compound  space group  system  functional  remark  result  lab value
6H-SiC  P63mc  started as P63mc  PBE  -  energy relative to the R3m phase -0.28 meV per atom  -
In3Ag5O4  C2/m  -  PBE  -  near-Fermi-level density of states (DOS, window half-width ≈ 0.4 eV) 0.112 states/eV per atom  -
CuAlO2  R-3m  -  PBEsol  -  volume 9.2 Å³ per atom  volume = 10.04 Å³/atom (diffraction)
YGaAl2N4  Pmmm  -  HSE03  -  calculated E_g^dir 3.103 eV  -
hexagonal LiCl (lithium chloride)  P63/mmc  -  RPBE+D3  without LO-TO splitting  maximum zone-center phonon frequency (no LO-TO splitting) 419 cm^-1  LiCl (Fm-3m): highest zone-centre phonon = 201 cm⁻¹ (film, far-infrared transmission)
orthorhombic Ag2CuAl  Pmm2  at the lattice parameters of Ag2CuSn  PBE  -  near-Fermi-level density of states (DOS, window half-width ≈ 0.2 eV) 0.350 states/eV per atom  -
hexagonal Zr3AlC2  P63/mmc  at the lattice parameters of Ti3AlC2  r²SCAN  -  near-Fermi-level density of states (DOS, window half-width ≈ 0.4 eV) 0.355 states/eV per atom  -
trigonal LaYGa2O6  P-3m1  -  PBE  -  crystal density 5.661 g/cm³; mean distance to the closest neighbouring atom 2.020 Å; a 3.696 Å; length of lattice vector c 11.48 Å; average nearest-neighbor distance at the 5-coordinate Ga site 2.030 Å  -
hexagonal ordered In0.5Ga0.5Te  P63mc  -  PBE+D3(BJ)  without LO-TO splitting  maximum zone-center phonon frequency (no LO-TO splitting) 244 cm^-1  -
hexagonal Lu3CuS3Te2  P-62m  -1.5% (10-10) biaxial strain  MACE-MPA-0 (machine-learned potential)  -  strain energy per atom -1.501 meV per atom; average in-plane normal stress (+ tensile, − compressive) -0.222 GPa  -
monoclinic TiMo3N4  P2/m  -  r²SCAN  -  shortest N–neighbor distance in the first coordination shell 2.135 Å; longest N bond length in the first coordination shell 2.196 Å  -
trigonal NiCo2Ge2  P3m1  -  PBE  -  near-Fermi-level density of states (DOS, window half-width ≈ 0.2 eV) 0.958 states/eV per atom  -
rhombohedral ordered Si0.5Ge0.25Sn0.25  R3m  -1.5% [11-20] uniaxial strain  PBEsol  -  near-Fermi-level density of states (DOS, window half-width ≈ 0.2 eV) 0.075 states/eV per atom; strain energy per atom 1.781 meV per atom; uniaxial stress (tension positive) -1.482 GPa  -
tetragonal ThSb2 (thorium diantimonide)  P4/nmm  +1.5% (110) biaxial strain  PBEsol  -  near-Fermi-level density of states (DOS, window half-width ≈ 0.2 eV) 0.398 states/eV per atom; strain energy per atom 6.650 meV per atom; average in-plane normal stress (+ tensile, − compressive) 2.433 GPa  -
orthorhombic SrZrO3 (strontium zirconium oxide)  Imma  -  PBEsol  -  volume 13.7 Å³ per atom  SrZrO3 (Pnma): volume = 13.79 Å³/atom (diffraction)
tetragonal ordered Sn0.5Ge0.25Si0.25O2  I-4  -  PBE  -  formation enthalpy -1.77 eV/atom  -
B3 magnesium telluride  -  -  PBE  -  volume 34.5 Å³ per atom  MgTe (P63mc): volume = 32.42 Å³/atom (diffraction)
hexagonal ordered W0.5Mo0.5SSe  P-6m2  (0001) biaxial strain, ε_∥ = +3.6%, ε_⊥ = 0  MACE-MPA-0+D3(BJ) (machine-learned potential)  without LO-TO splitting  maximum zone-center phonon frequency (no LO-TO splitting) 422 cm^-1  -
rhombohedral ordered LiTa0.5Nb0.5O3  R-3  (0001) biaxial strain, ε_∥ = +2.4%, ε_⊥ = 0  PBEsol  -  electron band mass 0.58 m₀  -
Cu3SbSe4  I-42m  -  r²SCAN  -  volume 22.6 Å³ per atom  volume = 22.59 Å³/atom (diffraction)
MoSe2  -  sheet, +2% uniaxial strain in its plane, at right angles to a shortest lattice vector  Stillinger-Weber (force field)  -  strain energy per atom 4.001 meV per atom; σ_2D (uniaxial, tensile positive) 2.014 N/m  -
rocksalt indium monoarsenide  -  -  MACE-MPA-0 (machine-learned potential)  -  volume 23.4 Å³ per atom  InAs (F-43m): volume = 27.79 Å³/atom (diffraction)
rocksalt silver monochloride  -  -  LAK  -  volume 22.9 Å³ per atom  volume = 21.33 Å³/atom (diffraction)
V2SbTe  P-6m2  -  PET-OMat-S (machine-learned potential)  not the ground state  formation enthalpy -0.12 eV/atom  -